formula, space group, case, theory, result, expt.
Ti3SnO8, P2, uniaxial strain ε = -0.75% along [100], SCAN+rVV10, computed smallest direct gap 2.955 eV, -
YTaN2O, P4mm, at 2.5 GPa, HSE06, computed smallest direct gap 2.281 eV; hole mass (harmonic mean over directions) 0.469 m_e, "YTaN2O (alloy, Pnma) at ambient pressure: band gap 2.1 eV (diffuse reflectance)"
Tl2RbAsF6, Fm-3m, with the lattice vectors of Cs2RbAsF6, HSE06, computed smallest direct gap 3.932 eV; median energy of the optical transitions 9.044 eV, -
Rb2SrCdSb2, P-4m2, with the lattice vectors of Rb2SrCdAs2, HSEsol, computed smallest direct gap 1.509 eV, -
LaTaO4, I41/a, at 15 GPa, r²SCAN+rVV10, computed smallest direct gap 5.168 eV, -
Li4Sr4Bi3Sb, I4mm, "+1.5% uniaxial strain along [100], other dimensions held", evGW0@r²SCAN, computed smallest direct gap 1.417 eV, -
B7N4P3, I-4m2, "under uniaxial strain of +3% in the [100] direction, other dimensions fixed", HSE06, "computed smallest direct gap 1.430 eV; energy relative to the unstrained cell 12.35 meV/atom; uniaxial stress, positive in tension 16.25 GPa", -
Y6ScInN8, P2/m, -, r²SCAN+rVV10, computed smallest direct gap 0.875 eV, -
AsOF, P21, -, GW (G0W0 from HSE06), computed smallest direct gap 7.048 eV, -
Cs2HfBr5I, I4mm, -1% (110) biaxial strain, HLE17, computed smallest direct gap 2.908 eV, -
NaMg2AlSe4, I-42m, -, SG4, computed smallest direct gap 2.382 eV, -
CrAl, Fd-3m, -1.5% (110) biaxial strain, evGW0@r²SCAN, computed smallest direct gap 1.111 eV, -
RbKLu2P2O, I4mm, with the lattice vectors of RbKSc2P2O, HSE06, computed smallest direct gap 0.912 eV, -
SiH4, C2/c, at 6 GPa, rev-vdW-DF2, computed smallest direct gap 5.103 eV, -
Fr9Bi2Sb, Immm, -2.25% (010) biaxial strain, HSE06, "computed smallest direct gap 0.467 eV; energy relative to the unstrained cell 0.978 meV/atom; mean in-plane stress, positive in tension -0.126 GPa", -
HgIn2O4, Fd-3m, -, HSE06, computed smallest direct gap 1.731 eV; shear modulus (Hill average) 46.17 GPa; Young's modulus (Hill average) 125.3 GPa; elastic constant C11 185.7 GPa; elastic constant C12 126.1 GPa; elastic constant C44 61.96 GPa, -
Sr2CaBr6, C2/m, uniaxial strain ε = +0.75% along [001], LDA, computed smallest direct gap 3.886 eV, -
Sn4SiCGe4, P1, -1% (001) biaxial strain, r²SCAN, computed smallest direct gap 0.165 eV, -
CdAlPTe, R3m, -, HSE12, computed smallest direct gap 1.497 eV; hole mass (harmonic mean over directions) 0.300 m_e, -
Bi3AlO6, R3, at 9 GPa, r²SCAN, computed smallest direct gap 2.328 eV, -
Rb2SrSn2S4, C2/m, +2% (001) biaxial strain, HSE06, "computed smallest direct gap 1.521 eV; energy relative to the unstrained cell 3.143 meV/atom; mean in-plane stress, positive in tension 0.816 GPa", -
B2PAs, P3m1, -, HSE06@PBE, computed smallest direct gap 3.264 eV, -
CdHg3MgTe5, R3m, at 4.5 GPa, r²SCAN, computed smallest direct gap 0.350 eV, -
Y2C3N6, C2/m, +2.4% biaxial (001) strain at constant perpendicular cell length, HSE06, computed smallest direct gap 3.819 eV, -